Calculated properties

crystal  symmetry  system  functional  remark  result  observed
CoPt2NiSi4  Pm  at 3 GPa  r2SCAN meta-GGA  -  volume per atom 13.2 A^3/atom  -
Li2SnN2  P-3m1  -  MS2  -  volume per atom 9.9 A^3/atom  -
rock-salt argentous fluoride  -  -1.2% strain applied along the [001] axis  PET-MAD-S 1.6 (machine-learned potential)  without LO-TO splitting  highest-frequency Γ mode without LO–TO splitting 220 1/cm  unstrained AgF (Fm-3m): zone-centre TO phonon 176 cm⁻¹ (low temperature)
β-GaS  P63/mmc  -1.5% biaxial strain in the (0001) plane  PBE+D3(BJ)  -  minimum optical phonon frequency ω_min at the Γ point (imaginary modes negative) 22.21 1/cm  -
MnMgTe₂  #115  -  DFT-LDA  -  largest single-site spin moment (m_max) 3.982 μ_B  -
AlGaMgO4  R3m  -  DFT (PBE)  -  ΔH_f -2.36 eV per atom  -
LiTaO3  Pnma  -  DFT-LDA  -  calculated band gap 2.35 eV  LiTaO3 (R3c): band gap 4.6 eV
hexagonal-diamond Ge  P63/mmc  -0.75% uniaxial strain along [11-20]  PET-OMAD-S (machine-learned potential)  without LO-TO splitting  highest-frequency Γ mode without LO–TO splitting 287 1/cm  unstrained Ge (4-layer polytype, P63/mmc): highest zone-centre phonon 299 cm⁻¹ (powder, Raman)
CoRuGeSi  #99  -  DFT (PBEsol)  -  DOS near E_F (about ±0.2 eV) 0.537 states/eV per atom; isotropically averaged Drude plasma energy 4.602 eV; Drude plasma frequency for light polarized in the basal plane 5.018 eV; c-axis Drude plasma frequency 3.630 eV; direction-averaged resistivity scaling figure of merit (ρ_0λ) 11.63 10⁻¹⁶ Ω m²; in-plane ρ_0 × λ (⊥ c) 9.426 10⁻¹⁶ Ω m²  -
Cu₃Ru₂  #166  under biaxial strain of -1.5% in the (0001) plane, other dimensions fixed  DFT (PBEsol)  -  mean NN distance 2.523 Å; d_min(Ru–first shell) 2.566 Å; first-shell Ru bond distance (max.) 2.637 Å  -
MoSSe  -  2D slab  DFT-LDA  doubtful  EA 3.77 eV  -
In4AsSb3  P-4m2  at 2 GPa  PET-OMAD-S (machine-learned potential)  -  volume per atom 31.6 A^3/atom  -